When Ta in Im-3m, cubic is calculated with DFT (LDA), the density of states within about 0.2 eV of the Fermi level is 1.298 states/eV per atom, the mean Fermi velocity is 6.272 10⁵ m/s, the Drude plasma energy (mean over directions) is 9.004 eV and the resistivity times mean free path, ρλ (mean over directions) is 4.171 10⁻¹⁶ Ω m². In the lab, it shows a plasma energy of 7.2 eV (295 K, Drude fit).